DFT results

DFT (PBEsol) gives NbMoCSi (space group R3m) a formation energy from the elements of -0.31 eV/atom.
r2SCAN+rVV10 gives ordered MnPS₁.₅Se₁.₅ (space group #146) a highest spin magnetic moment among all atomic sites of 4.349 Bohr magnetons. When MnPS1.5Se1.5 (alloy, layered rhombohedral, MnPSe3 type, R-3) is measured, the ordered moment is 4.37 μB (for Mn, 15 K, neutron magnetic PDF).
DFT (PBEsol) predicts that ordered Mg₀.₄Zn₀.₆O (space group #160) ((10-10)-plane biaxial strain: -3%) has a calculated energy gap of 1.24 eV. Measurements on Mg0.4Zn0.6O (alloy, wurtzite, P63mc) find an optical gap of 4.35 eV (film, 298 K, direct-gap plot, excitonic edge, barrier layer, optical transmittance).
DFT (PBE) gives La₂CoFeO₆ (space group #123) an electronic DOS in a window of about ±0.2 eV centered on the Fermi energy of 0.549 states/eV per atom, a degree of spin polarisation around EF of -67.17 % and a highest spin magnetic moment among all atomic sites of 2.838 Bohr magnetons.
DFT (PBEsol) gives MoCuAl (space group Imma) (at 12 GPa) an average volume per atom of 13.9 Å³ per atom.
DFT (r2SCAN) gives Cu3Au-type MnPt₃ (pressurized to 3 GPa) an average volume per atom of 14.8 Å³ per atom. In the lab, MnPt3 (Pm-3m) at ambient pressure shows a volume of 14.83 Å³/atom (diffraction).
DFT (PBE) predicts that ordered Hg₀.₅Zn₀.₅In₂O₄ (space group #216) (remark: doubtful) has an orientationally averaged effective hole mass (harmonic average) of 3.687 m_e.
PBE+D3(BJ) gives CuAu-ordered Ga₀.₅Al₀.₅N a bulk modulus B0 of 188 GPa.
DFT (PBEsol) gives In2AlGaO6 (space group Cm) (+1.6% biaxial strain in the (001) plane, other dimensions held) a ⟨dNN⟩ of 1.934 Å, a min. Ga–1NN distance of 1.844 Å and a d_max from Ga to its first coordination shell of 1.918 Å.
DFT (r2SCAN) predicts that a 2D slab of Bi₂InSbTe₆ (isotropic in-plane strain of +1.5%) (remark: doubtful) has an ionization potential of 5.52 eV.
DFT (PBE) gives alpha-NaAlO2 (space group R-3m) (+1% uniaxial strain along [1-100], other dimensions held) a lowest q = 0 optical phonon frequency ν_opt (minus sign if imaginary) of 185.8 cm⁻¹, a mean clamped-ion dielectric constant of 2.983 and a n_avg (long-wavelength limit, mean over directions) of 1.727. In experiments on unstrained NaAlO2 (Pna21), the refractive index is 1.566 (at 589 nm).
WC predicts that HfWO5 (space group Cc) (remark: doubtful) has an orientationally averaged effective hole mass (harmonic average) of 3.563 m_e.